Compound & Symmetry & Method & Atomic volume [A^3/atom] & experimental value \\
\hline
Cu$_{2}$HgSnSeTe$_{3}$ & Cm & DFT-PBEsol & 28.1 & - \\
Ta-Sn compound TaSn$_{2}$ & I4/mcm & DFT-PBEsol & 21.8 & TaSn2 (Fddd): volume = 22.04 Å³/atom (diffraction) \\